Computed values

- Li2InNiF8 in Cmmm: PBEsol (remark: doubtful) conduction-band effective mass 3.02 m_0
- AlMo in C2/m: r2SCAN average of the 14 shortest interatomic distances from the Al site 2.887 Å
- Ni2LaMgP2 in P-3m1: PBEsol+U atomic volume 15.6 A^3/atom
- Na2Cs4SbP in P-6m2: HSE06 atomic volume 42.8 A^3/atom
- In4SSe3Te2 in R3m: rev-vdW-DF2 atomic volume 26.9 A^3/atom
- WP in I41md: rMS-RPBEl DOS near EF (about ±0.2 eV) 0.524 states/eV per atom, average Fermi velocity 4.905 10⁵ m/s
- Al6NP4As in P3m1, pressurized to 8 GPa: PBEsol median ħω of optical transitions 4.916 eV
- BiTlCl6 in R-3m: r2SCAN computed Eg (direct) 0.821 eV
- Al3OsHf2 in P63/mmc: AM05 E_form -0.56 eV/atom
- Li3N in Pm-3m: PET-OMAD-S (machine-learned potential) atomic volume 14.3 A^3/atom; vs experiment: Li3N (P6/mmm): volume = 11.36 Å³/atom (diffraction)
- Y3SiN in Cmcm, +1% biaxial strain in the (001) plane, other dimensions held: PET-OMat-S (machine-learned potential) E_strain 2.282 meV atom⁻¹, half-trace of the in-plane stress tensor (compression negative) 1.716 GPa
- AgAu2La8 in C2/m: r2SCAN computed E_gap 0.00 eV
- Bi2Te3 in P21/m: r2SCAN conduction-band effective mass 0.14 m_0; vs experiment: Bi2Te3 (tetradymite, R-3m): electron mass = 0.58 m_e (density-of-states)
- La2RhAl4Ge2 in I4/mmm: BEEF-vdW DOS near EF (about ±0.2 eV) 0.504 states/eV per atom
- GaSF in P3m1, at 0.5 GPa: GW (G0W0 from r2SCAN) computed E_gap 5.45 eV
- W2SnTe4Se2 in P3m1: rVV10 E_form 0.03 eV/atom
- C6H8P2O4S in P21/m: r2SCAN+D3(BJ) directionally averaged hole effective mass (harmonic mean) 0.872 m_0
- Au5Si in Amm2: r2SCAN DOS near EF (about ±0.2 eV) 0.288 states/eV per atom
- half-Heusler NiTiGe in F-43m, uniaxially strained by +2.4% along [111]: LDA atomic volume 14.3 A^3/atom
- CrRuSb2 in Pmc21: SevenNet-0 (machine-learned potential) K0 83 GPa
- SnCd3S3Se in P4/mmm, constrained to the Cd3ZnS3Se lattice: HSE06 computed E_gap 0.00 eV
- C3S8 in P-1, pressurized to 3 GPa: r2SCAN+D3(BJ) lowest q = 0 optical phonon frequency ν_opt (minus sign if imaginary) 54.17 cm^-1
- NiTaTiSi3 in Amm2: MACE-MPA-0 (machine-learned potential) lowest q = 0 optical phonon frequency ν_opt (minus sign if imaginary) 104.7 cm^-1
- MnY2B2C2 in Ibam: PBE max. atomic spin moment ms 2.600 Bohr magnetons
- CoAg2SiTe4 in I-42m: r2SCAN E_form -0.07 eV/atom
- PbSb2O6 in P-31m, -1.5% biaxial strain in the (0001) plane: LAK directionally averaged hole effective mass (harmonic mean) 0.682 m_0, E_strain 6.660 meV atom⁻¹, half-trace of the in-plane stress tensor (compression negative) -4.445 GPa
- S in Pm-3m: HISS DOS near EF (about ±0.2 eV) 0.359 states/eV per atom
- BiInHg2Sr in C2/m, biaxially strained by +1% in the (010) plane: r2SCAN cell length a 12.93 Å, b-axis length 5.098 Å, c-axis length 10.31 Å, crystal density 9.078 g/cm3, mean nearest-neighbour distance 3.000 Å, min. Sr–1NN distance 3.354 Å
- Ti4Zr2VNbAs4 in Amm2: PBEsol atomic volume 16.3 A^3/atom
- Ga6AlPSb6 in Imm2: HSE06 computed E_gap 0.92 eV
- AlPdFe2C in P4/mmm: LDA (remark: doubtful) atomic volume 11.0 A^3/atom
- FeB in P-6m2: LDA atomic volume 7.8 A^3/atom; vs experiment: FeB (Pnma): volume = 8.23 Å³/atom (300 K, diffraction)